Calculated properties

With DFT (PBE), we obtain for MnCoPdNi (space group Pmm2) a mean atomic volume of 12.8 Å^3/atom. With revPBE, we obtain for IrNi3Ge2Si2 (space group Pm) (biaxially strained by +1% in the (001) plane) a mean atomic volume of 14.0 Å^3/atom. Calculations on cadmium metasilicate (space group C2/m) with MACE-MPA-0+D3(BJ) (machine-learned potential) yield a mean atomic volume of 12.1 Å^3/atom. In experiments on CdSiO3 (P21/c), the volume is 12.62 Å³/atom (293 K, diffraction). With RPBE+D3, we obtain for ordered AlSe0.25S0.75 (space group P-6m2) a mean atomic volume of 22.8 Å^3/atom. With MACE-MPA-0+D3(BJ) (machine-learned potential), we obtain for La3Sc2N5 (space group C2/m) a mean atomic volume of 15.2 Å^3/atom. With PET-OMAD-S (machine-learned potential), we obtain for Na6PBi (space group P-6m2) (biaxially strained by +1.5% in the (0001) plane) a mean atomic volume of 27.7 Å^3/atom. With MACE-MPA-0 (machine-learned potential), we obtain for luzonite-type In0.25Ga0.75As a mean atomic volume of 25.3 Å^3/atom. With SevenNet-0 (machine-learned potential), we obtain for MnFeNi6 (space group P4/mmm) (biaxially strained by +1.5% in the (001) plane) a mean atomic volume of 11.3 Å^3/atom.